DFT results

Gd₃GeO₅N (Cmc2₁, orthorhombic) | r²SCAN | calculated band gap: 3.22 eV
Mg₃BN₃ (P4/mmm, tetragonal) | HSE06 | calculated band gap: 1.30 eV
chalcopyrite LiGaTe2 (I-42d) | r²SCAN | calculated band gap: 2.07 eV; vs observed: band gap = 2.41 eV
Mg₂C (Fm3̄m, cubic) | r²SCAN | calculated band gap: 1.11 eV
Sr2ScO3F (P4/nmm) | HSE06 | calculated band gap: 5.22 eV; vs observed: Sr2ScO3F (K2MgF4-type layered perovskite, I4/mmm): band gap = 5.38 eV (powder, diffuse reflectance spectroscopy)
ordered AlGe₀.₇₅Si₀.₂₅SbO₆ (Pmm2, orthorhombic) | HSE06 | calculated band gap: 4.00 eV
Mo₃Ta₂Te₁₀ (C2/m, monoclinic) | r²SCAN+D4 | calculated band gap: 0.00 eV
PdRb₂GeO₄ (P4₂/n, tetragonal) | HSE06 | calculated band gap: 1.86 eV